Simulation summary

Task: estimate the r2SCAN result for W2Mo5N7 [P-6m2].
Answer: a 2.865 Å, c lattice constant 20.03 Å, mass density 11.03 g/cm³, average nearest-neighbour interatomic distance 2.173 Å, min. N–1NN distance 2.154 Å and maximum first-shell N–neighbour separation r_max 2.230 Å

In the lab, RhAl (Pm-3m) shows a = 2.98 Å (CsCl type) and a density of 8.1 g/cm³ (X-ray).
Q: What does r2SCAN give for B2 RhAl [Pm-3m]?
A: The a is 2.978 Å, the mass density is 8.169 g/cm³, the average nearest-neighbour interatomic distance is 2.579 Å, the min. Rh–1NN distance is 2.579 Å and the maximum first-shell Rh–neighbour separation r_max is 2.579 Å.

Q: What does r2SCAN+rVV10 give for Mo4SSeTe6 [P3m1] ((0001) in-plane biaxial strain of -0.8%)?
A: The a is 3.438 Å, the c lattice constant is 27.78 Å, the mass density is 7.360 g/cm³, the average nearest-neighbour interatomic distance is 2.639 Å, the min. S–1NN distance is 2.454 Å and the maximum first-shell S–neighbour separation r_max is 2.454 Å.

Task: estimate the PBEsol result for CuPt-type In0.5Al0.5P.
Answer: a 4.009 Å, c lattice constant 19.66 Å, mass density 3.708 g/cm³ and average nearest-neighbour interatomic distance 2.408 Å

As measured, CaCoO3 (cubic perovskite, Pm-3m) at ambient pressure has a = 3.734 Å.
Task: estimate the PBEsol result for CaCoO3 [Pm-3m] (at 8 GPa).
Answer: a 3.655 Å, mass density 5.000 g/cm³, average nearest-neighbour interatomic distance 1.979 Å, min. Ca–1NN distance 2.584 Å, maximum first-shell Ca–neighbour separation r_max 2.584 Å and relative volume variation -3.929 %

In the lab, BaTiO3 (Amm2) shows a = 3.984, b = 5.674, c = 5.692 Å (diffraction, on the paper's own axes). In the lab, unstrained BaTiO3 (tetragonal, P4mm) shows a density of 6.08 g/cm³ (293 K).
Q: What does PBE give for orthorhombic perovskite BaTiO3 ((100) in-plane biaxial strain of +2.4%)?
A: The a is 3.912 Å, the lattice parameter b is 5.937 Å, the c lattice constant is 5.991 Å, the mass density is 5.566 g/cm³, the average nearest-neighbour interatomic distance is 2.051 Å and the min. Ti–1NN distance is 1.831 Å.

Task: estimate the PBEsol result for Zn4S3O [Cm].
Answer: a 13.47 Å, lattice parameter b 3.668 Å, c lattice constant 6.295 Å, mass density 4.506 g/cm³, average nearest-neighbour interatomic distance 2.152 Å and β angle of the conventional unit cell 117.7 deg

Measurements on unstrained PbTiO3 (P4mm) find a density of 7.9 g/cm³ (single crystal).
Q: What does PBEsol give for PbTiO3 [R3m] (+2% axial strain in the [0001] direction)?
A: The a is 5.544 Å, the c lattice constant is 7.035 Å, the mass density is 8.063 g/cm³, the average nearest-neighbour interatomic distance is 1.989 Å, the min. O–1NN distance is 1.862 Å and the maximum first-shell O–neighbour separation r_max is 2.131 Å.

Task: estimate the PBEsol result for Sr2ZrSnO6 [P4/m] ((001) in-plane biaxial strain of +2%).
Answer: a 5.815 Å, c lattice constant 4.100 Å, mass density 5.764 g/cm³, average nearest-neighbour interatomic distance 2.183 Å, min. Sn–1NN distance 2.050 Å and maximum first-shell Sn–neighbour separation r_max 2.080 Å

Task: estimate the PBEsol result for NbW2 [P-3m1].
Answer: a 4.509 Å, c lattice constant 2.757 Å, mass density 15.75 g/cm³ and average nearest-neighbour interatomic distance 2.756 Å

Task: estimate the PBE result for PbZnTe2 [I4/mcm] (at a pressure of 4 GPa).
Answer: a 7.805 Å, c lattice constant 6.987 Å, mass density 8.236 g/cm³, average nearest-neighbour interatomic distance 2.851 Å, min. Te–1NN distance 2.686 Å and maximum first-shell Te–neighbour separation r_max 2.686 Å

Task: estimate the PBEsol result for TaNbCN [P3m1] (+1.5% axial strain in the [0001] direction).
Answer: a 3.212 Å, c lattice constant 5.965 Å, mass density 9.344 g/cm³, average nearest-neighbour interatomic distance 2.040 Å, min. C–1NN distance 2.038 Å and maximum first-shell C–neighbour separation r_max 2.080 Å